Simulation summary

r²SCAN run on tetragonal manganese monophosphide (MnP) (space group No. 129) finished: maximum atomic magnetic moment μ_max = 3.32 Bohr magnetons, μ_0M = 0.00 T, modulus of the electron spin polarization P(E_F) = 0.0 %, min(E_non-FM) − E_FM = -180 meV per magnetic atom [observed: MnP (Pnma): ordered moment 1.29 μB (for Mn), saturation moment per atom 0.6 μB]
r²SCAN+U+rVV10 run on triclinic FeThI₅Br (space group No. 1) finished: maximum atomic magnetic moment μ_max = 3.64 Bohr magnetons, μ_0M = 0.00 T, min(E_non-FM) − E_FM = -1 meV per magnetic atom
r²SCAN run on KRuO3 (space group Pn-3) finished: maximum atomic magnetic moment μ_max = 1.36 Bohr magnetons, μ_0M = 0.00 T, min(E_non-FM) − E_FM = -152 meV per magnetic atom
r²SCAN+rVV10 run on rhombohedral barium nickel vanadate (BaNi₂V₂O₈) (space group No. 148) finished: maximum atomic magnetic moment μ_max = 1.59 Bohr magnetons, μ_0M = 0.00 T, min(E_non-FM) − E_FM = -46 meV per magnetic atom [observed: ordered moment 1.55 μB (for Ni, at 8 K, by neutron diffraction, on a powder)]
HSE06 run on Mn2SiO4 (space group Pnma) finished: maximum atomic magnetic moment μ_max = 4.26 Bohr magnetons, μ_0M = 0.00 T, min(E_non-FM) − E_FM = -27 meV per magnetic atom [observed: ordered moment 2.56 μB (tephroite, single crystal, for Mn, 20 K, M1 site, antiferromagnetic component, in applied magnetic field, polarized neutron diffraction)]
r²SCAN+U run on monoclinic MgFeO₂ (space group No. 15) finished: maximum atomic magnetic moment μ_max = 3.40 Bohr magnetons, μ_0M = 0.00 T, min(E_non-FM) − E_FM = -25 meV per magnetic atom
r²SCAN run on tetragonal CsFeCoAs₂ (space group No. 129) finished: maximum atomic magnetic moment μ_max = 2.87 Bohr magnetons, μ_0M = 0.00 T, modulus of the electron spin polarization P(E_F) = 0.0 %, min(E_non-FM) − E_FM = -295 meV per magnetic atom
PBE run on triclinic manganese dichloride (MnCl₂) (space group No. 2) finished: maximum atomic magnetic moment μ_max = 4.33 Bohr magnetons, μ_0M = 0.00 T, min(E_non-FM) − E_FM = -44 meV per magnetic atom
r²SCAN run on monoclinic NaLiGd₂O₄ (space group No. 13) finished: maximum atomic magnetic moment μ_max = 6.85 Bohr magnetons, μ_0M = 0.00 T, min(E_non-FM) − E_FM = -6 meV per magnetic atom
r²SCAN+U run on orthorhombic BiCoF₈ (space group No. 65) finished: maximum atomic magnetic moment μ_max = 2.91 Bohr magnetons, μ_0M = 0.00 T, min(E_non-FM) − E_FM = -12 meV per magnetic atom
r²SCAN+U run on Ni2Mn3Ti3O12 (space group R3) (remark: the magnetic order is undecided) finished: maximum atomic magnetic moment μ_max = 4.12 Bohr magnetons, μ_0M = 0.62 T, min(E_non-FM) − E_FM = -11 meV per magnetic atom
r²SCAN run on K2CuF5 (space group Pnma) finished: maximum atomic magnetic moment μ_max = 1.18 Bohr magnetons, μ_0M = 0.00 T, min(E_non-FM) − E_FM = -73 meV per magnetic atom
r²SCAN run on Mg2Nb3F15 (space group P2/m) (remark: the magnetic order is undecided) finished: maximum atomic magnetic moment μ_max = 0.80 Bohr magnetons, μ_0M = 0.14 T, modulus of the electron spin polarization P(E_F) = 100 %, min(E_non-FM) − E_FM = 0.0 meV per magnetic atom
r²SCAN run on orthorhombic Mn₂FeGe₂ (space group No. 51) finished: maximum atomic magnetic moment μ_max = 3.56 Bohr magnetons, μ_0M = 1.39 T, modulus of the electron spin polarization P(E_F) = 24 %, min(E_non-FM) − E_FM = 24 meV per magnetic atom
r²SCAN+U run on Na2NiAlO4 (space group P2/m) (remark: the magnetic order is undecided) finished: maximum atomic magnetic moment μ_max = 0.99 Bohr magnetons, μ_0M = 0.15 T, min(E_non-FM) − E_FM = 0.0 meV per magnetic atom
r²SCAN run on tetragonal Mn₆Be₇ (space group No. 139) finished: maximum atomic magnetic moment μ_max = 2.82 Bohr magnetons, μ_0M = 0.00 T, modulus of the electron spin polarization P(E_F) = 0.0 %, min(E_non-FM) − E_FM = -21 meV per magnetic atom